{"formula": "RuCuSrGe2", "sg": "I-4m2, no. 119", "xc": "PBEsol", "intrinsic resistivity at 300 K [μΩ-cm]": 37.6}
{"formula": "VTa2Ge6", "sg": "C222, no. 21", "xc": "PBEsol", "intrinsic resistivity at 300 K [μΩ-cm]": 56.2}
{"formula": "Nb3TaC2N2", "sg": "P-6m2, no. 187", "xc": "PBEsol", "intrinsic resistivity at 300 K [μΩ-cm]": 32.0}
{"formula": "InAuPd2", "sg": "P4/mmm, no. 123", "xc": "r2SCAN", "intrinsic resistivity at 300 K [μΩ-cm]": 10.3}
{"formula": "Hf2Ge", "sg": "I4/mcm, no. 140", "case": "+4.5% uniaxial strain along [100]", "xc": "PBEsol", "intrinsic resistivity at 300 K [μΩ-cm]": 25.9, "observed": "unstrained Hf2Ge (I4/mcm): resistivity 40 μΩ cm (polycrystal, 293 K, four-probe)"}
{"formula": "MoTa2Nb3", "sg": "Amm2, no. 38", "xc": "PBEsol", "intrinsic resistivity at 300 K [μΩ-cm]": 16.3}
{"formula": "RhCuMo2", "sg": "I4/mmm, no. 139", "xc": "r2SCAN", "remark": "doubtful", "intrinsic resistivity at 300 K [μΩ-cm]": 61.3}
{"formula": "In3CuCo", "sg": "P3m1, no. 156", "case": "+2% biaxial strain in the (11-20) plane", "xc": "PBEsol", "intrinsic resistivity at 300 K [μΩ-cm]": 11.8}
{"formula": "Y2AuPd", "sg": "Fm-3m", "case": "on the lattice of Y2RhPd", "xc": "r2SCAN", "intrinsic resistivity at 300 K [μΩ-cm]": 18.3}
{"formula": "AlV3", "sg": "P4/mmm, no. 123", "xc": "r2SCAN", "intrinsic resistivity at 300 K [μΩ-cm]": 35.6}
{"formula": "LaRhGa6", "sg": "P4/mmm", "xc": "PBEsol", "intrinsic resistivity at 300 K [μΩ-cm]": 20.3}
{"formula": "Pt2HfSc2", "sg": "P-3m1, no. 164", "xc": "r2SCAN", "intrinsic resistivity at 300 K [μΩ-cm]": 33.3}
{"formula": "platinum", "case": "-0.5% biaxial strain in the (110) plane", "xc": "PBEsol", "intrinsic resistivity at 300 K [μΩ-cm]": 7.6, "observed": "unstrained Pt (Fm-3m): resistivity 10.6 μΩ cm (bulk)"}
{"formula": "GaZnNb4C2", "sg": "P-6m2, no. 187", "xc": "r2SCAN", "intrinsic resistivity at 300 K [μΩ-cm]": 42.1}
{"formula": "Y4RuCu3", "sg": "P4/mmm", "xc": "r2SCAN", "intrinsic resistivity at 300 K [μΩ-cm]": 22.9}
{"formula": "GaRhPdTi", "sg": "I-4m2, no. 119", "xc": "PBEsol", "remark": "doubtful", "intrinsic resistivity at 300 K [μΩ-cm]": 40.3}
{"formula": "Ti3AlN2", "sg": "P63/mmc", "xc": "PBEsol", "intrinsic resistivity at 300 K [μΩ-cm]": 53.9}
{"formula": "Al2ZnAu2La", "sg": "P-3m1, no. 164", "case": "on the lattice of LaAu2ZnGa2", "xc": "PBEsol", "intrinsic resistivity at 300 K [μΩ-cm]": 36.7}
{"formula": "Pd5ScSi", "sg": "P4/mmm, no. 123", "xc": "PBEsol", "intrinsic resistivity at 300 K [μΩ-cm]": 6.8}
{"formula": "ZnTi2N", "sg": "R-3m, no. 166", "xc": "r2SCAN", "intrinsic resistivity at 300 K [μΩ-cm]": 34.0}
{"formula": "TaHfB4", "sg": "P6/mmm, no. 191", "xc": "PBEsol", "intrinsic resistivity at 300 K [μΩ-cm]": 5.8}
{"formula": "AlMoTi2C2", "sg": "P63mc, no. 186", "xc": "r2SCAN", "intrinsic resistivity at 300 K [μΩ-cm]": 42.8}
{"formula": "W3Mo2Ta", "sg": "P4/mmm, no. 123", "case": "on the lattice of TaNb2W3", "xc": "r2SCAN", "intrinsic resistivity at 300 K [μΩ-cm]": 6.9}
{"formula": "InAgAuPd", "sg": "Pmmm, no. 47", "xc": "PBEsol", "intrinsic resistivity at 300 K [μΩ-cm]": 8.9}
{"formula": "ZnAgMg6", "sg": "I4/mmm, no. 139", "xc": "PBEsol", "intrinsic resistivity at 300 K [μΩ-cm]": 6.5}
{"formula": "V3Rh5", "sg": "Amm2", "xc": "r2SCAN", "intrinsic resistivity at 300 K [μΩ-cm]": 56.9}
{"formula": "Co3PtRu2Ta2", "sg": "C2/m, no. 12", "xc": "r2SCAN", "intrinsic resistivity at 300 K [μΩ-cm]": 18.4}
{"formula": "CaLaSi2", "sg": "Cmcm", "xc": "PBEsol", "intrinsic resistivity at 300 K [μΩ-cm]": 43.0}
{"formula": "Al5RhIr4", "sg": "P4/m, no. 83", "xc": "r2SCAN", "intrinsic resistivity at 300 K [μΩ-cm]": 5.5}
{"formula": "Au2CaGe2", "sg": "I4/mmm, no. 139", "case": "on the lattice of CaPd2Ge2", "xc": "r2SCAN", "intrinsic resistivity at 300 K [μΩ-cm]": 15.6}
{"formula": "Cu5Ca", "sg": "F-43m, no. 216", "xc": "r2SCAN", "intrinsic resistivity at 300 K [μΩ-cm]": 16.8}
{"formula": "RuMoTaV", "sg": "P4mm, no. 99", "xc": "r2SCAN", "intrinsic resistivity at 300 K [μΩ-cm]": 11.7}